Calculated properties

corundum-type In2O3 [R-3c, no. 167]
functional: PBE
volume: 13.3 Å³/atom
observed: volume = 12.61 Å³/atom (diffraction)

InAl6Sb7 [R3m, no. 160]
functional: PET-OMat-S (machine-learned potential)
shear modulus (Hill average): 25.60 GPa
Young's modulus (Hill average): 64.87 GPa
elastic constant C11: 84.79 GPa
elastic constant C12: 29.56 GPa
elastic constant C13: 24.09 GPa
elastic constant C33: 92.54 GPa

2H-MoTe2, under biaxial strain of +0.75% in the (0001) plane
functional: optB88-vdW
hole mass (harmonic mean over directions): 1.262 m_e
energy relative to the unstrained cell: 1.640 meV/atom
mean in-plane stress, positive in tension: 1.235 GPa

LuGa3O6 [Cm, no. 8], under biaxial strain of +2.4% in the (010) plane
functional: PBE+D3(BJ)
mean electron effective mass: 0.25 m_e

AlBPSb [R3m, no. 160]
functional: PET-OMAD-S (machine-learned potential)
elastic constant C44: 42.62 GPa
Poisson's ratio (Hill average): 0.249
Vickers hardness (empirical estimate): 7.892 GPa
longitudinal speed of sound in a polycrystal: 6.166 km/s
transverse speed of sound in a polycrystal: 3.562 km/s
elastic Debye temperature: 439.7 K

RbOH [P2_1/m, no. 11], (010)-plane biaxial strain: +1.5%, cell clamped out of plane
functional: PBEsol
remark: doubtful
shortest distance from O to its first shell of neighbours: 0.976 Å
longest distance from O to its first shell of neighbours: 0.976 Å

Sn2F3I [Cmcm, no. 63], [100] axis strained uniaxially by +0.5%
functional: PBEsol
longest distance from I to its first shell of neighbours: 3.799 Å
mean transverse strain: -0.134 %

Sr3Al2Sn2 [Immm, no. 71]
functional: PBEsol
volume: 30.9 Å³/atom
observed: volume = 31.21 Å³/atom (diffraction)

NaCr3Fe2O8 [R-3m, no. 166]
functional: r²SCAN
largest spin moment on one atom: 3.950 μB

hcp Ir
functional: GFN1-xTB (tight binding)
elastic Debye temperature: 244.5 K
observed: Ir (fcc): Debye temperature = 420 K (approximate)

FeNiB2 [Amm2, no. 38]
functional: PBEsol
lattice constant a: 2.992 Å
lattice constant b: 2.852 Å
lattice constant c: 7.262 Å
density: 7.298 g/cm³
mean distance to the nearest neighbour: 1.950 Å
shortest distance from Ni to its first shell of neighbours: 2.066 Å

MnWAl2 [P4/mmm, no. 123]
functional: PET-OMat-S (machine-learned potential)
volume: 14.5 Å³/atom

SnSi3 [R3m]
functional: PBE
shear modulus (Hill average): 45.90 GPa
Young's modulus (Hill average): 112.5 GPa
elastic constant C11: 132.5 GPa
elastic constant C12: 37.68 GPa
elastic constant C13: 31.15 GPa

SrZrPt4 [F-43m, no. 216], (110)-plane biaxial strain: +1.5%, cell clamped out of plane
functional: PBE
computed band gap: 0.00 eV

Mn3Co2Ni [P4/mmm, no. 123], (001)-plane biaxial strain: +1.6%, cell clamped out of plane
functional: PET-OMat-S (machine-learned potential)
energy relative to the unstrained cell: 6.992 meV/atom
mean in-plane stress, positive in tension: 5.864 GPa

ordered GeS0.5Se0.5 [R-3m, no. 166]
functional: PBE
remark: without LO-TO splitting
highest zone-center phonon frequency: 192 cm-1

Al2NP [P3m1]
functional: HSE06
computed smallest direct gap: 0.214 eV

Sr2In2AlPb [P3m1, no. 156], [1-100] axis strained uniaxially by +1.2%
functional: PET-MAD-S 1.6 (machine-learned potential)
remark: doubtful: it relaxed to a cell whose proportions differ from the given one's by over 8%
energy relative to the unstrained cell: 0.664 meV/atom
uniaxial stress, positive in tension: 0.514 GPa

Nd6Co6As17 [I-43m, no. 217]
functional: PBE
formation energy: -0.61 eV/atom

Pt [Fm-3m, no. 225]
functional: r²SCAN
elastic constant C44: 55.74 GPa
observed: C44 = 76.5 GPa (fcc)

MnFeNi2 [Cmmm, no. 65]
functional: PBEsol
lattice constant a: 4.941 Å
lattice constant b: 7.085 Å
lattice constant c: 2.471 Å
density: 8.759 g/cm³
mean distance to the nearest neighbour: 2.471 Å
shortest distance from Mn to its first shell of neighbours: 2.471 Å

ordered Cd0.4Mg0.6Se0.4Te0.6 [Cm, no. 8]
functional: PBE
computed smallest direct gap: 1.294 eV

MgSc2GeO6 [P2_1/c, no. 14], at p = 15 GPa
functional: r²SCAN
computed band gap: 5.25 eV

La2Pt3Pd3 [P-4m2, no. 115], under biaxial strain of +2% in the (100) plane
functional: AM05
remark: doubtful
density of states within about 0.2 eV of the Fermi level: 0.474 states/eV per atom